Calculated properties

Task: estimate the HSE result for gallium(III) sulfide (Ga2S3) in Cmc21.
Answer: calculated band gap 3.4 eV
Measurements on Ga2S3 (α) find a band gap of 3.42 eV (77 K, transmission and reflectivity).

Q: What does r²SCAN+rVV10 give for cesium dihydrogen arsenate (CsH2AsO4) in Fdd2?
A: The calculated band gap is 4.8 eV.

Q: What does r²SCAN give for RbZnSF in P63mc?
A: The calculated band gap is 3.0 eV.

Task: estimate the HSE result for barium magnesium fluoride (BaMgF4) in Cmc21.
Answer: calculated band gap 9.4 eV
When BaMgF4 (Cmc21) is measured, the optical gap is 9.5 eV (absorption onset from transmission and excitation spectra).

Task: estimate the DD-r²SCANH with spin-orbit coupling result for CaGa2SiO6 in P21/c.
Answer: calculated band gap 7.0 eV

Q: What does HSE give for Na2TaNbO6 in R3?
A: The calculated band gap is 4.3 eV.

Q: What does r²SCAN give for KGa3Sn in I4mm?
A: The calculated band gap is 0.0 eV.

Task: estimate the HSE result for GaBP2 in R3m.
Answer: calculated band gap 1.2 eV

Q: What does r²SCAN give for Sr2Tl3In3 in P-6m2?
A: The calculated band gap is 0.0 eV.

Q: What does HSE give for Cs2TiOF4 in P4mm?
A: The calculated band gap is 6.1 eV.

Task: estimate the GW (G0W0@r²SCAN) result for CsNa2AsS4 in I-42m.
Answer: calculated band gap 4.3 eV

Q: What does HSE give for Ba2PbWO6 in R-3?
A: The calculated band gap is 3.0 eV.

Task: estimate the HSE result for α-zirconium nitride chloride.
Answer: calculated band gap 2.9 eV
In the lab, ZrNCl (R-3m) shows a band gap of 2.5 eV.

Task: estimate the HSE result for Li2ZnMo2N4 in R-3m.
Answer: calculated band gap 1.2 eV

Q: What does HSE give for cubic strontium thorate?
A: The calculated band gap is 3.4 eV.

Q: What does GGA-PBEsol give for Zr3Cd2 in I4/mmm?
A: The calculated band gap is 0.0 eV.